First-principles data

In the lab, MgO (Fm-3m) shows a shear modulus of 130 GPa (rock salt, 293 K), a Young's modulus of 315 GPa (ceramic, 298 K, typical value), a C11 of 297.1 GPa (rock salt, single crystal, 293 K), a C12 of 95 GPa (periclase, single crystal), a C44 of 155 GPa (rocksalt (cubic periclase), single crystal, 300 K, Brillouin light scattering) and a Poisson's ratio of 0.175 (cubic, polycrystal, 293 K). We ran rSCAN on magnesium oxide and found that its isotropic shear modulus μ (Hill approximation) is 140.1 GPa, its VRH-averaged elastic modulus E is 330.9 GPa, its c11 is 325.2 GPa, its c12 is 96.75 GPa, its c44 is 160.6 GPa and its ν_VRH is 0.181.
When a (010)-oriented ScCu2InO4 surface (C2/m) (film thickness 8.1 Å) is calculated with GGA-PBEsol, the ionization potential is 4.43 eV.
When Si3GeN4O2 (P1) is calculated with GGA-PBEsol, the formation energy is -1.45 eV/atom.
We ran GGA-PBEsol on a (001)-oriented nickel tungstate surface (P2/c) (film thickness 4.9 Å) and found that its ionization potential is 6.51 eV.
In the lab, SnS2 (2H polytype, hexagonal layered, P-3m1) shows an electron affinity of 4.16 eV (single crystal, (001) face, 300 K, IPES and XPS secondary electron cut-off). When the (001) surface of SnS2 (Fd-3m) (5.2 Å film) is calculated with GGA-PBE, the electron affinity (EA) is 4.64 eV.
When the (100) surface of HfSnO4 (P21/m) (11.3 Å film) is calculated with GGA-PBE, the surface energy is 1.09 J/m^2.
When Hf8AlGe3 (P422) is calculated with GGA-PBEsol, the theoretical density is 12.21 g/cm3, the avg. NN distance rNN is 2.743 Å, the cell length a is 6.589 Å, the lattice parameter c is 5.239 Å, the mean Ge–neighbor distance (10 nearest neighbors) is 2.774 Å and the mean Al–neighbor distance (10 nearest neighbors) is 2.787 Å.
We ran rSCAN on the (010) surface of Pb5S4Se (C2/m) (8.6 Å film) (remark: doubtful: it includes the strain energy of another functional's geometry) and found that its surface energy is 0.29 J/m^2.
We ran LDA on a (11-20)-oriented NbVC surface (P3m1) (film thickness 6.0 Å) and found that its calculated band-gap energy is 0.00 eV.
When a (100)-oriented cobalt monoboride surface (Pnma) (film thickness 5.1 Å) is calculated with rVV10 (remark: doubtful: it includes the strain energy of another functional's geometry), the surface energy is 3.16 J/m^2.
When a neutral Si vacancy (site 5 of 7) in SnSi7C8 (Cm) (32-atom cell) is calculated with r²SCAN, the calculated largest Eg near the Fermi energy is 1.241 eV and the calculated HOMO-LUMO gap is 0.276 eV.
We ran r2SCAN+rVV10 on a (110)-oriented ordered PbS0.25Se0.75 surface (P4/mmm) (film thickness 12.1 Å) (remark: doubtful: the k-points may have missed a band edge, or a crossing of bands) and found that its ionization potential is 4.56 eV.